First-principles data

BeGeN₂ [I-42d] by PBEsol -> volume 9.2 Å³ per atom
1T-VSe₂, at 0.5 GPa by LDA -> net moment 0.13 μB per atom
AgGaSe₂ [Cm] by PBEsol -> volume 24.9 Å³ per atom [observed: AgGaSe2 (I-42d): volume 24.42 Å³/atom (diffraction)]
Co₂Mg₃ [P-3m1] by PBEsol (remark: doubtful) -> net moment 0.38 μB per atom